| Compound | Symmetry | System | Functional | Result | measured |
|---|---|---|---|---|---|
| Pb2SSe | P4/mmm, #123 | - | PBEsol | elastic stiffness c44 17.25 GPa | - |
| Ru | - | external pressure of 8 GPa | r2SCAN | average volume per atom 13.2 A^3/atom | Ru (P63/mmc) at ambient pressure: volume 13.55 Å³/atom (diffraction) |
| Sc2In intermetallic | P6_3/mmc, #194 | - | PET-OMAD-S (machine-learned potential) | average volume per atom 22.3 A^3/atom | - |
| CdHgSTe | Pmm2 | - | PBE | E_form -0.34 eV per atom | - |
| AgNa4F3Br2 | Immm, #71 | - | PBEsol | average volume per atom 18.2 A^3/atom | - |
| delta′-NbN | - | - | r²SCAN+rVV10 | DOS within ~0.2 eV of E_F 0.172 states/eV per atom; mean magnitude of the group velocity on the Fermi surface 4.935 10⁵ m/s | - |
| Sc2InAlN4 (scandium indium aluminum nitride) | Cm, #8 | external pressure of 5 GPa | RPBE | electron effective mass 0.53 m_e | - |
| MgSc2C2 (magnesium scandium carbide) | P-6m2, #187 | -1% (0001) biaxial strain | PBE | lattice strain Δd/d_0 of the (0001) planes 0.263 % | - |
| Ga5PSb4 | I-4, #82 | - | PBEsol | electron effective mass 0.02 m_e | - |
| NaCl-type LaS | - | external pressure of 6 GPa | PBEsol | cell length a 5.691 Å; theoretical density 6.160 g/cc; mean nearest-neighbour (NN) spacing 2.846 Å; distance from lanthanum to the closest atom in its first coordination shell 2.846 Å; maximum first-shell La–neighbour separation r_max 2.846 Å; volume strain ε_V -5.701 % | LaS (cubic, Fm-3m) at ambient pressure: density 5.61 g/cm³ (298 K); LaS (rock-salt, Fm-3m) at ambient pressure: a = 5.84 Å |
| Y9Sc2InN12 (yttrium scandium indium nitride) | C2/m, #12 | +3% uniaxial deformation along [001] | RPBE | harmonic average of the effective mass of holes over crystal directions 0.438 m_e | - |
| Mn | Fm-3m, #225 | - | PBE+SOC | DOS within ~0.2 eV of E_F 1.470 states/eV per atom; mean magnitude of the group velocity on the Fermi surface 3.931 10⁵ m/s; modulus of rigidity (Hill average) 128.1 GPa; Hill-averaged Young's modulus 334.7 GPa; elastic stiffness c11 390.6 GPa; elastic stiffness c12 237.6 GPa | Mn (I-43m): shear modulus 76.52 GPa (298 K), Young's modulus 200 GPa (293 K) |